Computed values

We ran PBEsol on MgZn2S2Se (space group I-4m2) and found that its elastic tensor component C13 is 56.00 GPa, its elastic tensor component C33 is 88.31 GPa, its elastic tensor component C44 is 35.66 GPa, its ν_H is 0.328, its longitudinal sound velocity v_l (polycrystalline) is 5.130 km s⁻¹ and its transverse elastic wave velocity in the polycrystal is 2.597 km s⁻¹.
We ran r2SCAN on D022 VAl3 (space group I4/mmm) (-1.6% uniaxial strain along [110]) (remark: doubtful) and found that its density of states N(E) averaged over approximately E_F ± 0.2 eV is 0.154 states/eV per atom.
We ran r2SCAN on ω-Zr (space group P6/mmm) and found that its density of states N(E) averaged over approximately E_F ± 0.2 eV is 0.857 states/eV per atom and its mean Fermi velocity ⟨v_F⟩ is 3.482 10⁵ m/s.
We ran r2SCAN on HfZr2NbN4 (space group P-6m2) and found that its average volume per atom is 12 Å³ per atom.
We ran PBE on wurtzite InN (space group P63mc) (+1.5% biaxial strain in the (0001) plane) and found that its average volume per atom is 17 Å³ per atom. Experiment gives unstrained InN (P63mc) a volume of 15.39 Å³/atom (diffraction).
When LiZnGe (space group P6_3mc) is calculated with PBEsol, the E_form is -0.2 eV/atom.
When Al4Sb3P (space group P-43m) is calculated with PBE, the longitudinal sound velocity v_l (polycrystalline) is 5.104 km s⁻¹, the transverse elastic wave velocity in the polycrystal is 2.917 km s⁻¹ and the Debye temperature from elastic constants is 319.2 K.
We ran HSE06@PBE on Nowotny–Juza lithium zinc arsenide (at 4 GPa) and found that its computed minimum direct band gap is 1.885 eV. Measurements on LiZnAs (F-43m) at ambient pressure find a band gap of 1.51 eV (300 K, optical absorption edge).
When Sn3SiO8 (space group Immm) is calculated with PBE, the E_mix (ref. SnO2 and SiO2, both P42/mnm) is 89.81 meV atom⁻¹.
We ran GW (G₀W₀@PBE) on Al2AsSb (space group P-4m2) (-1% biaxial strain in the (001) plane) and found that its computed band-gap energy is 1.4 eV.
We ran PBE on B2 VRu (space group Pm-3m) and found that its density of states N(E) averaged over approximately E_F ± 0.2 eV is 1.663 states/eV per atom and its mean Fermi velocity ⟨v_F⟩ is 2.900 10⁵ m/s.
When zinc-blende InP (space group F-43m) is calculated with PBEsol, the average volume per atom is 25 Å³ per atom. Experiment gives InP (F-43m) a volume of 25.03 Å³/atom (diffraction).
When Pb2SnSe2Te (space group I4/mmm) is calculated with LDA, the arithmetic mean of the Voigt and Reuss shear moduli is 29.82 GPa, the Young's modulus E in the Hill approximation is 75.68 GPa, the elastic tensor component C11 is 93.36 GPa, the elastic tensor component C12 is 59.89 GPa, the elastic tensor component C13 is 9.23 GPa and the elastic tensor component C33 is 148.2 GPa.
We ran PBEsol on GeSnSSe (space group R3m) and found that its bulk elastic modulus is 49 GPa.
We ran PET-OMAD-S (machine-learned potential) on Ga2SbP (space group P-4m2) and found that its average volume per atom is 24 Å³ per atom.
When c-boron nitride (+1% biaxial strain in the (001) plane) is calculated with PBEsol, the bulk elastic modulus is 365 GPa. Experiment gives unstrained BN (zinc blende, F-43m) a bulk modulus of 400 GPa (300 K).